At the GFN1-xTB (tight binding) level, fluorite-type NiSi₂ (under biaxial strain of +1% in the (111) plane) shows a lowest zone-center optical phonon frequency (negative if imaginary) of 169.2 cm⁻¹. According to DFT-PBEsol, K2OsBr6 [Fm-3m] (-1% uniaxial strain along [001]) has a mean atomic volume of 29.5 Å³/atom. When unstrained K2OsBr6 (Fm-3m) is measured, the volume is 30.35 Å³/atom (diffraction). At the DFT-PBEsol level, Sb4SeS [Pc] (on the lattice of Bi4SeS) shows an average nearest-neighbor distance of 2.664 Å and a d_avg (Sb site to first-shell neighbours) of 3.174 Å. At the PBEsol+D3(BJ) level, CaZn₂P₂ [P3̄m1] (-2% [0001] uniaxial strain) shows a mean atomic volume of 17.6 Å³/atom. Measurements on unstrained CaZn2P2 (P-3m1) find a volume of 19.31 Å³/atom (diffraction). At the PBE+D3(BJ) level, Hf₃S₄Se₂ [P3̄m1] (P3̄m1 site ordering, fraction of unlike pairs = 33%) shows a harmonic average of the effective mass of holes over crystal directions of 0.297 m0. According to DFT-PBEsol, Li₄NbO₄ [I4/m] (P = 8 GPa) has a relative volume variation of -8.099 %. According to DFT-PBEsol, VMnFe₄ [P6̄m2] (remark: doubtful) has a mean atomic volume of 11.4 Å³/atom. According to DFT-PBE, YSbGa₄Al₂N₈ [I4̄m2] has a ΔH_f of -0.46 eV atom⁻¹. According to rev-vdW-DF2, NbWTe₄ [Cm] has a ΔH_f of -0.24 eV atom⁻¹. At the HSE06@PBE level, MgZn₂O₃ [Imm2] (under biaxial strain of +2% in the (001) plane) shows a calculated bandgap energy of 3.11 eV. When MgZn2O3 (alloy, P63mc) is measured, the band gap is 3.99 eV (film, optical transmission). According to PBEsol+D3(BJ), H₂SeO₃ [P1] has a calculated bandgap energy of 3.67 eV. At the DFT (LDA) level, ordered Si₀.₅Ge₀.₂₅Sn₀.₂₅ [P4̄m2] (under biaxial strain of -2% in the (001) plane) shows an E_strain of 7.850 meV per atom and an average in-plane stress (σ_xx + σ_yy)/2 (tensile > 0) of -2.729 GPa. According to optB88-vdW, ordered Rb₀.₅K₀.₅Au [Fm3̄m] (P = 4 GPa) has a lowest zone-center optical phonon frequency (negative if imaginary) of 50.60 cm⁻¹. According to DFT-HSE06, rutile SnO₂ [P4₂/mnm] has a calculated bandgap energy of 2.75 eV. In the lab, it shows a band gap of 3.6 eV (tetragonal). At the DFT-PBE level, damiaoite (PtIn₂) (under biaxial strain of +1% in the (001) plane) shows a mean atomic volume of 22.7 Å³/atom. Experimentally, unstrained PtIn2 (Fm-3m) has a volume of 21.37 Å³/atom (diffraction). At the vdW-DF-C09 level, CdZnS2 [P3m1] shows a CBM effective mass of 0.14 m0.